Calculated properties

We ran vdW-DF2 on Li2SiO3 in Cmc21 and found that its lattice constant a is 9.459 Å, its lattice constant b is 5.437 Å and its lattice constant c is 4.778 Å. In experiments on Li2SiO3 (Cmc21), a = 9.394, b = 5.404, c = 4.649 Å (298 K, diffraction, on the paper's own axes). When spinel CdCr2S4 in Fd-3m is calculated with PBE0, the calculated band gap is 2.66 eV. Experiment gives it an optical gap of 1.6 eV (spinel, 300 K, approximate). We ran r2SCAN+D3 on kyawthuite (bismuth antimonate) and found that its static permittivity is 20.2. Experimentally, it has a static permittivity of 20.1 (powder, dielectric measurement at 1 MHz). We ran PBEsol on strontium gallium sulfide in #70 and found that its electronic permittivity is 5.53. When 3R-copper indium oxide is calculated with r2SCAN+D3, the volume is 13.5 Å³ per atom. In the lab, it shows a volume of 13.60 Å³/atom (diffraction). We ran PBEsol on phenakite (beryllium orthosilicate) and found that its lattice constant a is 12.504 Å and its lattice constant c is 8.260 Å. As measured, it has a = 12.45, c = 8.23 Å (phenakite). We ran vdW-DF-cx on ruthenia in #205 and found that its calculated band gap is 0.00 eV. In experiments on RuO2 (rutile, P42/mnm), the band gap is 0 eV (metallic, no gap). We ran r2SCAN+rVV10 on cobalt monoboride in #62 and found that its volume is 7.5 Å³ per atom. In the lab, it shows a volume of 7.86 Å³/atom (diffraction). We ran PBE0 on EuLi2GeS4 in #121 (remark: in its own antiferromagnetic order) and found that its net moment is 0.00 μB per atom. We ran r2SCAN with spin-orbit coupling, by independent particles and with the shift to HSE06's gap on cubic perovskite potassium metatantalate (on the r2SCAN structure) and found that its electronic permittivity is 4.45. Experiment gives it an electronic permittivity of 4.592. When orthorhombic palladium diselenide in #61 is calculated with revTPSS, the energy of formation is -0.21 eV per atom. We ran optB86b-vdW on α-MnMoO4 in C2/m and found that its spin moment of Mn is 3.91 μB. We ran OFR2 on half-Heusler CoZrSb and found that its longitudinal speed of sound is 5.64 km/s, its transverse speed of sound is 3.21 km/s and its Debye temperature is 401 K. When it is measured, the longitudinal speed of sound is 5.545 km/s (polycrystal, 96% dense, ultrasonic pulse-echo), the transverse speed of sound is 3.12 km/s (give or take 0.22, at room temperature, by ultrasonic pulse-echo, on a polycrystal) and the Debye temperature is 392 K (polycrystal, from elastic constants, from speeds of sound). When rock-salt sodium bromide in #225 is calculated with optB88-vdW, the elastic constant C33 is 49.1 GPa, the elastic constant C44 is 10.4 GPa and the elastic constant C66 is 10.4 GPa. In the lab, it shows a C44 of 9.98 GPa (cubic, single crystal, 300 K). We ran revPBE+D3 on L21 MnCo2Ge and found that its spin moment of Co is 1.04 μB and its spin moment of Mn is 2.94 μB. As measured, it has an ordered moment of 0.75 μB (for Co, spin moment, neutron scattering) and an ordered moment of 3.6 μB (L21, for Mn). We ran RPBE on triclinic CuWO4 in P-1 (remark: it relaxed far from the starting structure) and found that its energy of formation is -1.46 eV per atom. In the lab, it shows a formation enthalpy of -1105 kJ/mol (298 K). We ran PBE+D3 on FeSb2O4 in P42/mbc (remark: D3 may have made this false; in its own antiferromagnetic order) and found that its net moment is 0.00 μB per atom. When lanthanum tritelluride in #63 is calculated with PBE+D3, the longitudinal speed of sound is 3.36 km/s, the transverse speed of sound is 1.91 km/s and the Debye temperature is 193 K. Experimentally, LaTe3 (Cmcm) has a Debye temperature of 180 K (from the low-temperature heat capacity, on a single crystal). We ran rev-vdW-DF2 on potassium triborate in #14 and found that its energy of formation is -2.52 eV per atom. In experiments on K2B6O10 (phase not stated), the formation enthalpy is -1107.4 kcal/mol (polycrystal, 298 K, solution calorimetry). We ran BLYP on barium copper sulfide fluoride in #129 and found that its calculated band gap is 1.50 eV. Measurements on it find an optical gap of 3.2 eV (at about 300 K). When TiAl3-type Pd3Ta is calculated with vdW-DF-cx, the net moment is 0.00 μB per atom. We ran rVV10 on rock-salt zirconium(IV) carbide in #225 and found that its isotropic shear modulus is 157 GPa, its isotropic Young's modulus is 380 GPa, its isotropic Poisson's ratio is 0.207, its elastic constant C11 is 445 GPa, its elastic constant C12 is 102 GPa and its elastic constant C13 is 102 GPa. Measurements on it find a shear modulus of 172 GPa (single crystal, 298 K, carbon-deficient, C/Zr 0.89-0.94), a Young's modulus of 407 GPa (cubic, 293 K, polycrystal average from single-crystal data), a Poisson's ratio of 0.196, a C11 of 472 GPa (cubic, single crystal, 298 K) and a C12 of 98.7 GPa (single crystal, 298 K, carbon-deficient, ZrC0.89 to ZrC0.94). We ran PET-OMat (a learned potential that was trained on PBE), at its own relaxed structure and not DFT's on Heusler SnHfRu2 in #225 and found that its energy of formation is -0.60 eV per atom. We ran PET-OMat (a learned potential that was trained on PBE), at its own relaxed structure and not DFT's on geikielite (MgTiO3) in R-3 and found that its volume is 10.6 Å³ per atom. As measured, it has a volume of 10.26 Å³/atom (diffraction).